DFT results

## MgZn4S3Se2 [R3m], -1.2% uniaxial strain along [1-100]
PET-MAD-S 1.6 (machine-learned potential) results
V/N: 21 Å³/atom

## Hf2VWMn4 [R-3m], on the lattice of Ti2VWMn4
DFT-PBEsol results
average nearest-neighbor distance ⟨dNN⟩: 2.499 Å
mean Hf-site bond distance (CN = 14): 2.693 Å

## 4H-carborundum, +3% uniaxial strain along [0001]
DFT-PBE results
remark: without LO-TO splitting
maximum zone-center phonon frequency (no LO-TO splitting): 849 cm⁻¹
lab value: unstrained SiC (3C (zinc blende), F-43m): highest zone-centre phonon 797.5 cm⁻¹ (292 K, FTIR reflectance)

## Zn2SSe [P3m1], +0.8% biaxial strain in the (0001) plane
DFT-HSE06 results
computed lowest direct band-gap energy E_dir: 2.639 eV

## HfCoIrSi2 [Cmme]
PET-OMat-S (machine-learned potential) results
E_form: -0.8 eV/atom

## zincblende mercury(II) selenide [F-43m], -2.4% biaxial strain in the (111) plane
DFT-r2SCAN results
strain energy: 8.447 meV/atom
mean in-plane stress σ∥ (positive = tensile): -1.907 GPa

## YScInN3 [C2/m], at 8 GPa
WC results
electron effective mass m*: 0.39 m₀

## Be [P63/mmc]
revPBE results
wavenumber of the lowest-lying optical phonon at the Brillouin zone centre (negative if imaginary): 457.9 cm⁻¹